Simulation summary

thoreaulite (SnTa₂O₆)
functional: MPB, on r²SCAN with the gap of HSE06
least pitch of two waveguides at 532 nm: 624 nm

Fe₅O₆ in P2₁, gap: HSE06, wavelength: 589, thickness: 30
functional: r²SCAN+U with independent particles and HSE06's gap
spread of the onset of absorption between polarisations: 0.00 eV
absorption coefficient at 589 nm: 18.99 per μm
limiting solar efficiency of a film 30 nm thick: 12.4 %
electronic permittivity by independent particles: 5.96

bcc sulfur hexafluoride(211) in Im3̄m
functional: r²SCAN+rVV10
surface energy: 0.04 J/m2

KBaBiTeO₆ in R3
functional: HSE06
theoretical band gap: 2.49 eV

Th₅Sn₃B in P6₃/mcm
functional: phonons alone in PBEsol, at 300 K
mean free path of electrons at 300 K: 2.5 nm

Li₂Pb₂O₃ in I2₁3
functional: HSE06
energy of formation: -1.19 eV/atom

Si₃C₂ in R3m
functional: r²SCAN+rVV10
density: 3.09 g/cm³
energy above competing phases: 227 meV/atom
cohesive energy: 6.01 eV/atom
states at Fermi level: 0.13 per eV per atom

HZO in I4̄m2, temperature: 300, mass of: Hf, mass: 91.2
functional: Boltzmann equation in r²SCAN, with Hf's mass set to 91.2
share of the lattice thermal conductivity that is tunnelling between modes at 300 K by the Boltzmann equation in r2SCAN, with one element's mass changed: 6.60 %
share of the heat-carrying phonons' scattering that is by four-phonon collisions at 300 K by the Boltzmann equation in r2SCAN, with one element's mass changed: 11.3 %
free path beyond which half of the heat is carried at 300 K by the Boltzmann equation in r2SCAN, with one element's mass changed: 28.4 nm
lattice thermal conductivity along a at 300 K by the Boltzmann equation in r2SCAN, with one element's mass changed: 15.50 W/(m K)
lattice thermal conductivity along b at 300 K by the Boltzmann equation in r2SCAN, with one element's mass changed: 15.50 W/(m K)
lattice thermal conductivity along c at 300 K by the Boltzmann equation in r2SCAN, with one element's mass changed: 7.81 W/(m K)

Zn₂HfTiN₄ in Pmn2₁
functional: HSE06
net moment: 0.00 μB/atom

PbGe₂I₆ in R3̄
functional: r²SCAN+rVV10
theoretical band gap: 2.28 eV

MgVN₂ in P2/c
functional: r2SCAN
theoretical least direct gap: 0.47 eV

ScNiAs in F4̄3m, temperature: 300, bands: hse06, carriers: holes, doping: 19
functional: perturbation theory (r²SCAN)
electronic permittivity, as AMSET was given it: 16.0

Li₃MgNiO₂F₃ in P2/m
functional: r2SCAN
energy of formation: -2.66 eV/atom

CuAgP₄ in P2₁
functional: r2SCAN
volume: 17.4 Å³/atom

ScAsS in P3m1, spin-orbit: if heavy
functional: linear response in r²SCAN
electron-phonon coupling λ in r2SCAN, with any correction for spin-orbit coupling: 0.24

α-magnesium nitride
functional: r²SCAN with independent particles and G0W0's gap
Abbe number: 17.3
spread of the onset of absorption between polarisations: 0.00 eV
electronic permittivity by independent particles: 4.29
limiting solar efficiency of a film 500 nm thick: 2.1 %
absorption coefficient at 589 nm: 0.00 per μm

K₂Be₂Si₃O₉(001) in P2₁/c
functional: r2SCAN
surface energy: 0.52 J/m2

Cd₅P₂I₄ in C222
functional: r²SCAN+rVV10
density: 5.09 g/cm³
energy above competing phases: 33 meV/atom
cohesive energy: 2.20 eV/atom

InAl₃Sb₄ in P4̄3m
functional: DD-RSH-CAM with spin-orbit coupling
theoretical excess of the least direct gap over the band gap by DD-RSH-CAM: 0.00 eV

perovskite lanthanum titanium trioxide in Pnma
functional: r²SCAN+U
theoretical band gap: 1.05 eV
lab value: band gap 0.2 eV (orthorhombic perovskite, Mott gap)

CuNiV₂O₇ in P2₁/c, temperature: 300
functional: Boltzmann equation in r²SCAN
mean width of the phonons, as a share of their frequency, in r2SCAN at 300 K: 1.9 %
share of the lattice thermal conductivity that is tunnelling between modes at 300 K by the Boltzmann equation in r2SCAN: 10.88 %

Cs₃(P₂O₂F₁₀)(PF₆) in P1̄
functional: HSE06
theoretical band gap: 6.62 eV

LaPt₃B in P4mm
functional: r2SCAN
energy of formation: -0.98 eV/atom

Rh3Ir5Sb8Se6S2 in R3, gap: G0W0, wavelength: 365, period: 100, width: 30, height: 150
functional: Meep, on r²SCAN with the gap of G₀W₀@r²SCAN
wire-grid extinction ratio at 365 nm: 57.9 dB
wire-grid transmittance at 365 nm: 59 %

Na₂AuP in Cmcm
functional: r2SCAN
density: 5.33 g/cm³
energy above competing phases: -92 meV/atom
cohesive energy: 2.81 eV/atom

SrTa2O6 in C2/m
functional: HSE06
theoretical least direct gap: 5.83 eV
theoretical band gap with spin-orbit coupling: 5.82 eV
density: 6.83 g/cm³
energy above competing phases: 38 meV/atom
lab value: SrTa2O6 (Pnma): band gap 4.4 eV (powder, diffuse-reflection absorption spectroscopy); SrTa2O6 (orthorhombic, Pnma): band gap 4.4 eV

Ba₂Pb₃O₈ in C2/m, temperature: 900, bands: hse06, carriers: electrons, doping: 19
functional: r²SCAN's bands fitted to HSE06's (with spin-orbit coupling)
band gap of the bands used, in HSE06 with spin-orbit coupling: 2.48 eV

LiMn₄Ge₃Te₈ in P4mm
functional: r2SCAN
largest atomic moment: 4.12 μB
magnetisation: 0.00 T
size of the spin polarisation at Fermi level: 0.00 %
lead of parallel spins over the best other order: -427.4 meV per magnetic atom

Ba3Al2ThO8 in Pc
functional: HSE06
theoretical least direct gap: 5.82 eV

CoScTe in F4̄3m
functional: PBEsol
shear modulus: 74 GPa
Young's modulus: 186 GPa

CuCdO₂ in P4/mmm
functional: r²SCAN+U
density: 7.52 g/cm³
energy above competing phases: 127 meV/atom

VGe in Pnma
functional: r2SCAN
volume: 14.9 Å³/atom